DFT results

Crystal; Symmetry; System; Method; Remark; Result; expt.
ScInO3; R3c; -; PBEsol; -; elastic Debye temperature 511.8 K; -
InGaSSe; P-6m2; under biaxial strain of +2% in the (0001) plane; HSE06@PBE; -; calculated smallest direct gap 0.876 eV; -
WMoS4; -; sheet, +0.75% uniaxial strain in its plane, at right angles to a shortest lattice vector; PET-OMAD-S (machine-learned potential); -; "energy relative to the unstrained cell 0.612 meV/atom; uniaxial stress, positive in tension 0.921 N/m"; -
MgPbO2; Amm2; -1.5% biaxial strain in the (010) plane; PBEsol; -; "longest distance from O to its first shell of neighbours 2.181 Å; strain normal to the (010) plane 0.350 %"; -
La3Ni4Si4; Immm; under biaxial strain of +0.5% in the (001) plane; PBE; -; calculated band gap 0.0 eV; unstrained La3Ni4Si4 (Immm): band gap 0 eV (a metal, no gap)
MgZnGeO4; I2_12_12_1; -; rigid-ion Morse (force field); -; volume 12 Å³/atom; -
Zn3SnTe4; P4/mmm; -; PBE; -; energy of formation -0.2 eV/atom; -
AsSbSeTe2; -; sheet, on the lattice of ScSbSeTe2; HSEsol; doubtful: the step to a band edge, which was taken from another method's bands, may not hold here; calculated band gap 0.9 eV; -